Compound & Space group & Case & Method & Remark & Result & measured \\
\hline
SiPb & P6₃mc & - & PBE & - & unit-cell edge length a 4.431 angstrom; lattice parameter c 7.271 angstrom; mass density 6.320 g/cm3; mean nearest-neighbour (NN) spacing 2.714 angstrom; shortest nearest-neighbor distance 2.714 angstrom & - \\
lithium osmate & R-3c & - & PBE & - & unit-cell edge length a 5.144 angstrom; lattice parameter c 13.25 angstrom & a = 5.064, c = 13.211 Å (300 K, neutron powder diffraction) \\
iridium & - & - & PBEsol & - & N(E) within ~0.4 eV of E_F 0.942 states/eV per atom; direction-averaged ω_p 10.68 eV; orientationally averaged ρλ figure of merit 3.680 10⁻¹⁶ Ω m² & Ir (Fm-3m): product of resistivity and mean free path = 3.8 10⁻¹⁶ Ω m² (film, 295 K, by Fuchs' model, Fuchs-Sondheimer fit of resistivity against thickness) \\
Cu & Fm-3m & (001) surface, 8.9 Å film & BLYP & doubtful: it includes the strain energy of another functional's geometry & γ_surf 0.88 J/m2 & Cu (Fm-3m): mean surface energy = 1.7 J/m² (solid-vapor) \\
Ga₃P₃H₂ & R3m & atomically thin sheet, 1L & LDA & - & cleaving energy 0.29 J/m2 & - \\
WMoS4 & Pmma & sheet, 1 layer & PET-MAD-S 1.6+D3(BJ) (machine-learned potential) & - & cleaving energy 0.48 J/m2 & - \\
TiIrSi2 & P21/m & neutral Ti vacancy, 32-atom cell & r2SCAN & - & N(E) within ~0.4 eV of E_F 0.468 states/eV per atom & - \\
arsenic(III) telluride & - & S substituting for As (3-fold site) in a sheet, S doping level: 12.5% & optB86b-vdW & doubtful & net spin magnetic moment per cell 0.319 μB; largest local magnetic moment (spin contribution) 0.070 μB & - \\
Mg₃HgSTe₃(11-20) & P3m1 & film 4.5 angstroms in thickness & PBEsol & - & calculated energy band gap 2.41 eV & - \\
NbSiC₂ & P6₃mc & neutral Si-on-Nb antisite defect, calculated in a cell of 32 atoms & LDA & - & N(E) within ~0.4 eV of E_F 0.369 states/eV per atom & - \\
ordered Ta₀.₅Nb₀.₅N & P-6m2 & - & PET-MAD-S 1.6 (machine-learned potential) & - & C44 186.5 GPa & - \\
rutile cobalt difluoride & - & neutral F interstitial, cobalt-rich, 24 atoms/cell & PBEsol & doubtful & energy of formation 1.40 eV & - \\
PtNi5 & C2/m & - & SevenNet-l3i5 (machine-learned potential) & without LO-TO splitting & highest Γ-point phonon frequency 276 1/cm & - \\
FeB-type YNi(001) & - & film 5.5 angstroms in thickness & PET-OMat-S (machine-learned potential) & - & γ_surf 1.10 J/m2 & - \\
TeSe & P4/mmm & - & PBEsol & doubtful: the cell and its end members may not have kept one structure & ΔE_mix vs. Pm-3m Te and Pm-3m Se 0.727 meV/atom & - \\
GeBiSbTe₃Se & - & atomically thin sheet & PBE & - & valence band maximum below the vacuum level 5.08 eV & - \\
ordered Sn₀.₁₂₅Ge₀.₆₂₅Si₀.₂₅ & P3m1 & - & LDA & - & N(E) within ~0.4 eV of E_F 0.066 states/eV per atom & - \\
YSc₃AlN₅ & Cm & C substituting for N (next to 4 Sc and 2 Y), sublattice concentration 1/15 & PBEsol & - & substitution energy 4.25 eV & - \\
O3-NaTiO₂ & - & - & LAK & - & N(E) within ~0.4 eV of E_F 0.308 states/eV per atom & - \\
vanadium(IV) oxide & - & (100) thin film, around 11 angstroms thick, outermost oxygen swapped out for selenium & LDA & - & work function 5.09 eV & - \\
TaNbC2 & P-6m2 & (11-20) surface, 5.5 Å film & PBEsol & - & electronic DOS g(E_F) 0.261 states/eV per atom & - \\
LaYSc₂O₆ & Pmn2₁ & - & LDA & doubtful: it includes the strain energy of another functional's geometry & formation energy -3.89 eV per atom & - \\
VCoSi(110) & F-43m & film 7.7 angstroms in thickness & LDA & - & work function 4.68 eV & - \\
cubic perovskite potassium trifluoronickelate & Pm-3m & Au substituting for Ni, sublattice concentration 1/6 & PBE & - & unit-cell edge length a 4.122 angstrom; average bond length at the dopant site (6 nearest neighbors) 2.293 angstrom; change in average atomic volume 4.885 % & - \\
Ta2NbC3 & P-3m1 & neutral Nb vacancy, 24-atom cell & r2SCAN & - & mean radial displacement of the defect's first coordination shell (positive outward) 0.037 angstrom; maximum atomic displacement in the host lattice 0.123 angstrom & - \\
PtCuAl₄ & Cmme & - & PBE & - & unit-cell edge length a 5.238 angstrom; lattice parameter b 8.598 angstrom; lattice parameter c 8.436 angstrom; mass density 6.408 g/cm3; mean nearest-neighbour (NN) spacing 2.599 angstrom; shortest nearest-neighbor distance 2.576 angstrom & - \\
B1 lithium chloride(001) & - & film 7.7 angstroms in thickness & HSE06 & - & conduction band minimum below the vacuum level 1.07 eV & - \\
AlAs & - & (110) film, about 14 Å thick, with P for the outermost As & PBEsol+D3(BJ) & - & conduction band minimum below the vacuum level 4.69 eV & - \\
WTiO4 & I-4m2 & (100) surface, 5.8 Å film & r2SCAN & doubtful: it includes the strain energy of another functional's geometry & γ_surf 1.43 J/m2 & - \\
ordered MoS₀.₇₅Te₁.₂₅ & Pm & Se substituting for S (site 3 of 3), sublattice concentration 1/6 & rev-vdW-DF2 & - & substitution energy 0.51 eV & - \\
LiAlSe2 & Cm & - & HSE06 & - & calculated energy band gap 1.62 eV & LiAlSe2 (Pna21): band gap = 3.6 eV (powder, optical band gap) \\
ordered Sn₀.₃₇₅Si₀.₁₂₅Ge₀.₅ & Cm & neutral Sn vacancy (site 2 of 3), calculated in a cell of 32 atoms & PBE & - & calculated E_LUMO − E_HOMO 0.000 eV & - \\